DFT results

Formula & Symmetry & System & Theory & Remark & Result & expt. \\
\hline
CoOPtSe & R3m & - & DFT-PBEsol & - & volume 14 Å³ per atom & - \\
ilmenite-type O$_{3}$SnZn & - & - & HSE06@PBE & - & calculated smallest direct gap 3.087 eV & optical gap = 3.7 eV (at an unstated temperature, by optical absorption) \\
α-Li$_{3}$N & - & -1% biaxial strain in the (0001) plane & DFT-PBEsol & - & energy relative to the unstrained cell 1.490 meV/atom; mean in-plane stress, positive in tension -1.694 GPa & - \\
HfSi$_{4}$TaTi$_{2}$ & Pmmm & at 4 GPa & DFT-r2SCAN & - & volume 15 Å³ per atom & - \\
AlIn$_{3}$O$_{6}$ & R3 & +1.6% biaxial strain in the (0001) plane, other dimensions held & DFT-PBE & - & mean distance to the nearest neighbour 2.042 Å; shortest distance from Al to its first shell of neighbours 1.963 Å; longest distance from Al to its first shell of neighbours 2.031 Å & - \\
rock-salt CdTe & Fm-3m & - & MACE-MPA-0 (machine-learned potential) & without LO-TO splitting & top optical phonon 50 cm⁻¹ & CdTe (F-43m): highest zone-centre phonon = 141 cm⁻¹ (Raman scattering) \\
HfO$_{9}$Sr$_{3}$Ti$_{2}$ & P4/mmm & - & DFT-PBEsol & without LO-TO splitting & top optical phonon 793 cm⁻¹ & - \\
SSn & - & sheet, on the lattice of SnSe & SCAN & - & ionization potential 5.0 eV & - \\
Ge$_{2}$SSe & Amm2 & - & r2SCAN+rVV10 & - & mean electron mass 0.28 electron masses & - \\
MgO$_{2}$Zn & Cm & +0.5% biaxial strain in the (010) plane & DFT-PBEsol & - & lattice constant a 11.82 Å; lattice constant b 3.251 Å; lattice constant c 7.659 Å; density 4.241 g/cm³; mean distance to the nearest neighbour 1.972 Å; shortest distance from Zn to its first shell of neighbours 1.970 Å & - \\
HfSiGe2 & P-4m2 & - & DFT-r2SCAN & - & lowest optical phonon at the zone centre (negative if imaginary) 40.19 cm⁻¹ & - \\
Mo$_{3}$NbSe$_{8}$ & Pmm2 & +3% uniaxial strain along [001] & DFT-r2SCAN & doubtful & density of states within about 0.4 eV of the Fermi level 0.252 states/eV per atom & - \\
In8TeSSe6 & R3m & - & PBE+D3(BJ) & - & lowest optical phonon at the zone centre (negative if imaginary) 38.13 cm⁻¹ & - \\
kesterite Cu2ZnSnSe4 & I-4 & +1.5% biaxial strain in the (001) plane & DFT-PBEsol & - & volume 23 Å³ per atom & unstrained Cu2ZnSnSe4 (I-42m): volume = 22.93 Å³/atom (diffraction) \\
HfS$_{2}$Se$_{2}$Ti & - & sheet, +1.5% biaxial strain in its plane & DFT-PBE & - & ionization potential 5.7 eV & - \\
Au4GaSb & R3 & - & WC & doubtful: it includes the strain energy of another functional's geometry & energy of formation 0.0 eV per atom & - \\
HfO$_{8}$Zr$_{3}$ & Pmm2 & -2.4% uniaxial strain along [010] & HSE06@PBE & - & calculated band gap 6.1 eV & - \\
CaAu2Cd & Fm-3m & on the lattice of CaPd2Cd & PET-OMat-S (machine-learned potential) & - & bulk modulus 106 GPa & - \\
CoSb6Te2 & P-62m & at 3 GPa & r2SCAN+SOC & - & density of states at the Fermi level 0.607 states/eV per atom & - \\
F$_{6}$InMnRb$_{2}$ & P$\bar{3}$m1 & - & PBE+U & - & volume 21 Å³ per atom & - \\
GeMgP$_{2}$ & I$\bar{4}$2d & on the lattice of MgSiP2 & GLLB-SC & - & calculated smallest direct gap 2.247 eV & unstrained GeMgP2 (sphalerite, F-43m): band gap = 2.0 eV \\
Hf$_{2}$SSe$_{3}$ & P3m1 & +2% biaxial strain in the (0001) plane, other dimensions held & DFT-HSE06 & - & calculated band gap 1.3 eV & unstrained Hf2SSe3 (alloy, P-3m1): band gap = 1.35 eV (300 K, optical absorption edge) \\
InN$_{4}$Sc$_{2}$Y & P4mm & - & PET-MAD-S 1.6 (machine-learned potential) & - & shear modulus (Hill average) 119.7 GPa; Young's modulus (Hill average) 290.4 GPa; elastic constant C11 353.7 GPa; elastic constant C12 67.68 GPa; elastic constant C13 104.2 GPa; elastic constant C33 265.5 GPa & - \\
Al$_{2}$O$_{6}$ScY & P$\bar{3}$m1 & -2% biaxial strain in the (0001) plane & DFT-PBE & - & hole mass (harmonic mean over directions) 1.213 m_e; energy relative to the unstrained cell 7.809 meV/atom; mean in-plane stress, positive in tension -5.615 GPa & - \\
RuCo2NiSi8 & C2/m & +1% biaxial strain in the (010) plane, other dimensions held & SevenNet-0 (machine-learned potential) & - & energy relative to the unstrained cell 2.745 meV/atom; mean in-plane stress, positive in tension 3.160 GPa & - \\
AgInSn & Cm & -1% biaxial strain in the (010) plane & revPBE & doubtful & mean Fermi velocity 10.29 10⁵ m/s & - \\
BiVO3 & R3m & - & DFT-PBEsol & - & volume 12 Å³ per atom & - \\
O$_{6}$Si$_{2}$Ti & C2 & - & DFT-PBE & - & lattice constant a 9.473 Å; lattice constant b 5.053 Å; lattice constant c 5.766 Å; density 2.408 g/cm³; mean distance to the nearest neighbour 1.653 Å; β of the conventional cell 91.18 ° & - \\
CoMn$_{2}$Ni & Pmmm & - & DFT-PBE & - & lattice constant a 2.512 Å; lattice constant b 3.549 Å; lattice constant c 5.029 Å; density 8.427 g/cm³; mean distance to the nearest neighbour 2.492 Å; shortest distance from Co to its first shell of neighbours 2.502 Å & - \\
Ge$_{9}$Pb & Cm & - & PET-OMAD-S (machine-learned potential) & - & shear modulus (Hill average) 30.90 GPa; Young's modulus (Hill average) 78.44 GPa; Poisson's ratio (Hill average) 0.269; longitudinal speed of sound in a polycrystal 4.085 km/s; transverse speed of sound in a polycrystal 2.296 km/s; elastic Debye temperature 262.3 K & - \\
C$_{5}$GePb$_{6}$ & Cm & - & DFT-PBE & - & density of states within about 0.4 eV of the Fermi level 0.140 states/eV per atom & - \\
Hf$_{2}$KLaO$_{6}$ & P4/mmm & - & MACE-MPA-0 (machine-learned potential) & - & volume 14 Å³ per atom & - \\